DFT results

Ag₂GeS₃ (space group Cmc2₁, No. 36) ((100) in-plane biaxial strain of +0.8%) was studied in DFT-HSE06, where its volume equals 23 Å³/atom. In the lab, unstrained Ag2GeS3 (Cmc21) shows a volume of 22.06 Å³/atom (diffraction).